Within AM05, Pb2Hg2ZnTe5 (#119) (remark: without LO-TO splitting) is found to have a highest-frequency Γ mode without LO–TO splitting of 166 cm^-1.
MoCoSi (#216) was studied in r2SCAN (remark: without LO-TO splitting), where its highest-frequency Γ mode without LO–TO splitting equals 323 cm^-1.
Nb6W (#148) was studied in GFN1-xTB (tight binding) (remark: without LO-TO splitting), where its highest-frequency Γ mode without LO–TO splitting equals 192 cm^-1.
Within HSE06, ZrV2N (P4/nmm) (remark: without LO-TO splitting) is found to have a highest-frequency Γ mode without LO–TO splitting of 533 cm^-1.
europium diselenide (EuSe2) (#139) was studied in MACE-MPA-0 (machine-learned potential) (remark: without LO-TO splitting), where its highest-frequency Γ mode without LO–TO splitting equals 145 cm^-1.
Within SevenNet-0 (machine-learned potential), Tl2ZnSnSe4 (I-42m) (remark: without LO-TO splitting) is found to have a highest-frequency Γ mode without LO–TO splitting of 216 cm^-1.
bromosilane (SiH3Br) (#36) was studied in rVV10 (remark: without LO-TO splitting), where its highest-frequency Γ mode without LO–TO splitting equals 2225 cm^-1.
Measurements on TiLaO3 (Pnma) find a highest zone-centre phonon of 655 cm⁻¹ (300 K, polarized micro-Raman). cubic TiLaO3 (#221) was studied in r2SCAN (remark: without LO-TO splitting), where its highest-frequency Γ mode without LO–TO splitting equals 633 cm^-1.
Within MACE-MPA-0 (machine-learned potential), Sb2GaPAs2 (#44) (remark: doubtful: it relaxed to a cell whose proportions differ from the given one's by over 8%; without LO-TO splitting) is found to have a highest-frequency Γ mode without LO–TO splitting of 288 cm^-1.
B1 yttrium nitride was studied in HSE06 (remark: without LO-TO splitting), where its highest-frequency Γ mode without LO–TO splitting equals 214 cm^-1.
Fe3Zn (#225) was studied in SevenNet-l3i5 (machine-learned potential) (remark: without LO-TO splitting), where its highest-frequency Γ mode without LO–TO splitting equals 255 cm^-1.
Within PBEsol, AcAgSO6 (#149) (remark: without LO-TO splitting) is found to have a highest-frequency Γ mode without LO–TO splitting of 727 cm^-1.